Computed values

| formula | symmetry | system | experiment | theory | mean atomic volume [Å3/atom] |
|---|---|---|---|---|---|
| CoCu4 | C2/m | - | - | DFT (r2SCAN) | 11.3 |
| ilmenite O3SnZn | - | +1.2% uniaxial strain along [0001] | - | optB88-vdW | 11.8 |
| CaCd3O4 | Cmmm | - | - | hybrid DFT (HSE06) | 13.2 |
| MgCdSe2 | P-4m2 | -1.5% biaxial strain in the (100) plane | - | DFT (r2SCAN) | 27.1 |
| Al3VZr2 | R-3m | +1.2% uniaxial strain along [0001] | - | hybrid DFT (HSE06) | 18.0 |
| Al3Ga2N3P2 | R3m | - | - | MS-B86bl | 14.4 |
| F6InNaSr | P312 | at 7.5 GPa | - | rMS-RPBEl | 15.0 |
| BeTe2Zn | I-42d | - | - | DFT (PBEsol) | 24.8 |
| CsGdS2 | P63/mmc | - | volume 29.35 Å³/atom (293 K, diffraction) | hybrid DFT (HSE06) | 29.8 |
| AtHfN | Pmmn | - | - | rVV10 | 25.4 |
| HfNSc2 | Immm | +1.2% biaxial strain in the (001) plane | - | DFT (PBEsol) | 17.8 |
| Ir3NiSi2 | P-4m2 | - | - | SCAN+rVV10 | 13.8 |
| NbPd2Zr7 | Amm2 | - | - | DFT (PBEsol) | 19.8 |
| Ir4SrY | F-43m | - | - | rev-vdW-DF2 | 18.4 |
| CaO3Sn | R-3 | - | volume 13.29 Å³/atom (diffraction) | vdW-DF | 14.5 |
| C40 Si2W | - | - | Si2W (I4/mmm): volume 13.48 Å³/atom (diffraction) | DFT (PBEsol) | 13.3 |
| cinnabar-type HgSe | P3221 | -1.5% biaxial strain in the (11-20) plane | unstrained HgSe (F-43m): volume 28.15 Å³/atom (diffraction) | MACE-MPA-0+D3(BJ) (machine-learned potential) | 25.9 |
| PtSi2 | Fm-3m | - | - | DFT (r2SCAN) | 16.0 |
| LiSe2Y | R-3m | - | - | DFT-LDA | 21.6 |
| Au2GeTe4Zn | I-42m | - | - | rev-vdW-DF2 | 31.3 |
| Ba3SrTa2Se9 | P-3m1 | - | - | DFT (r2SCAN) | 31.3 |
| GaNbO4 | I-4 | +2% uniaxial strain along [110] | unstrained GaNbO4 (C2): volume 12.59 Å³/atom (diffraction) | DFT (PBEsol) | 25.0 |
| LaSiZn | I41md | - | - | hybrid DFT (HSE06) | 22.6 |
| Ga3In3SSe5 | Cm | - | - | r²SCAN+D3(BJ) | 26.7 |